Computed values

| formula | symmetry | case | method | mean atomic volume [Å3/atom] | expt. |
|---|---|---|---|---|---|
| Fr4ZnP2 | R-3m | - | PBEsol | 42.7 | - |
| BeO | F-43m | - | mBEEF | 6.9 | BeO (P63mc): volume 6.90 Å³/atom (diffraction) |
| 2H-YCuO2 | P63/mmc | -1% biaxial strain in the (0001) plane | MACE-MPA-0 (machine-learned potential) | 15.7 | - |
| CaLaAg2 | Fm-3m | - | mBEEF | 26.7 | - |
| CdIr2Sn2 | P-3m1 | under biaxial strain of +1% in the (0001) plane | HSE06 | 19.5 | - |
| SmBi2O4Br | P4/mmm | - | MACE-MPA-0 (machine-learned potential) | 18.3 | volume 17.56 Å³/atom (diffraction) |
| TiW2RuN4 | P-3m1 | - | r²SCAN-L | 10.1 | - |
| NbMoSi2 | Imm2 | - | PET-OMat-S (machine-learned potential) | 16.1 | - |